Al₂CY₆ (Fm3̄m); PET-OMAD-S (machine-learned potential) (remark: without LO-TO splitting); highest Γ-point phonon frequency: 463 1/cm
BiSb3S4Te2 (Pm); rVV10; B0: 32 GPa
Ta10VMo (I4/mmm); DFT-PBEsol; cell volume per atom: 17.1 Å³/atom
Cl₄GaSeTa (C2); r2SCAN+rVV10; average of the 2 shortest interatomic distances from the Se site: 2.814 Å
δ-AuSn (P6₃/mmc); LDA (VWN); N(E) within ~0.2 eV of EF: 0.329 states/eV per atom; ⟨vF⟩: 11.38 10⁵ m/s
BaO₆SrTeZn (F4̄3m); DFT-r2SCAN; formation energy from the elements: -2.21 eV atom⁻¹
BeLi₂SiTe₄ (I4̄); DFT-HSE06; computed band gap: 2.21 eV
β-InSe, under uniaxial strain of +1% in the [11̄00] direction; rVV10; ΔE vs. the undeformed cell: 0.461 meV per atom; longitudinal stress in uniaxial tension (+) or compression (−): 0.492 GPa
CV₂ (P3̄m1), shear strain of +5.4% between the [0001] and [11̄00] directions; DFT (LDA); N(E) within ~0.2 eV of EF: 0.536 states/eV per atom; ⟨vF⟩: 2.860 10⁵ m/s; ΔE vs. the undeformed cell: -2.004 meV per atom; shear stress τ: -0.661 GPa
SrMgZn2Al2 (P-3m1); WC; cell volume per atom: 20.9 Å³/atom
AuMnSb (P4/nmm); DFT-PBEsol (remark: not the ground state); density: 10.21 g cm⁻³; average nearest-neighbor distance ⟨dNN⟩: 2.662 Å; a: 4.722 Å; cell parameter along the c axis: 5.452 Å; average of the 10 shortest interatomic distances from the Au site: 3.015 Å
delafossite PdCoO2 (R-3m), -0.8% biaxial strain in the (10-10) plane; DFT-r2SCAN; a: 2.834 Å; cell parameter along the c axis: 17.61 Å; density: 8.084 g cm⁻³; average nearest-neighbor distance ⟨dNN⟩: 1.910 Å; distance from oxygen to the closest atom in its first coordination shell: 1.885 Å; longest O–X distance (X = first-shell neighbor): 1.985 Å [experiment: unstrained PdCoO2 (delafossite 3R, R-3m): a = 2.831, c = 17.746 Å (hexagonal setting, powder X-ray diffraction)]
WSnO4 (Pnna), +1.5% biaxial strain in the (001) plane, other dimensions held; DFT-r2SCAN; ΔE vs. the undeformed cell: 3.780 meV per atom; average in-plane stress (tensile positive): 2.826 GPa
BrClCuLi₄N (Imm2), +1% equibiaxial strain in (010), other strain components zero; GW (G0W0 from r2SCAN); computed minimum vertical band gap: 2.228 eV
O₄SiTi (Cmmm), shear strain of +1.5% between the [010] and [001] directions; mBJ; computed minimum vertical band gap: 2.160 eV
O₄VY (P4/nbm); PET-OMAD-S (machine-learned potential); θD^el: 480.8 K
Ba₂Cu₂SSeTe (Cm), (001)-plane biaxial strain: +2%; M06-2X; computed minimum vertical band gap: 4.107 eV
Ba₂HfO₁₀Si₂Zr (P1̄); DFT-PBEsol; formation energy from the elements: -3.20 eV atom⁻¹
Al₂B₃P₄Sb (R3m); SCAN+rVV10; cell volume per atom: 16.3 Å³/atom
Al₅Ti₃ (P4/mmm), cell parameters taken from Ti₃Pd₅; DFT-HSE06; computed band gap: 0.00 eV
CoFe₂Si (F4̄3m), cell parameters taken from Fe₂CoGe; DFT-HSE06 (remark: doubtful: the run may have ended in a false, metastable or unconverged electronic or spin state; without LO-TO splitting); highest Γ-point phonon frequency: 276 1/cm
AuCsMgTe₂ (Cmme), (010)-plane biaxial strain: -1.5%; DFT-HSE06; computed band gap: 2.92 eV
GaMgSnY (Pmmm); DFT-PBEsol; B0: 63 GPa
As₃GaIn₃Sb (Pm); PET-MAD-S 1.6 (machine-learned potential); lowest Γ-point phonon frequency excluding acoustic modes (imaginary reported as negative): 38.04 1/cm